First-principles data

At the PBEsol level, rutile tin dioxide (No. 136) ((001) in-plane biaxial strain of +1.5%) (remark: without LO-TO splitting) shows a maximum zone-center phonon frequency (no LO-TO splitting) of 708 cm^-1. Experiment gives unstrained SnO2 (rutile (cassiterite), P42/mnm) a highest zone-centre phonon of 773 cm⁻¹ (Raman).